Calculated properties

monoclinic Sn3Si2Ge2C3 (Cm) by AM05 => formation energy from the elements 0.48 eV per atom
LiAgAl2TeSe3 (Cm) by PET-OMat-S (machine-learned potential) => formation energy from the elements -0.75 eV per atom
trigonal B6PAs3Sb2 (P3m1) by LDA (remark: doubtful: it includes the strain energy of another functional's geometry) => formation energy from the elements 0.13 eV per atom
orthorhombic Be4Ra2AsP3 (Amm2) by r²SCAN => formation energy from the elements -0.77 eV per atom
monoclinic barium beryllium arsenide (Ba3Be2As4) (C2/m) by PBEsol => formation energy from the elements -0.80 eV per atom
tetragonal Fe-Pd compound FePd3 (I4/mmm) by PBEsol => formation energy from the elements -0.08 eV per atom; vs observed: FePd3 (Pm-3m): formation enthalpy = -63.99 kJ/mol (high-temperature direct synthesis calorimetry)
Au2TeS (Cmc21) by PET-OMAD-S (machine-learned potential) => formation energy from the elements 0.10 eV per atom
tetragonal barium copper aluminum sulfide (BaCu2AlS4) (I-42m) by PET-OMAD-S (machine-learned potential) => formation energy from the elements -0.97 eV per atom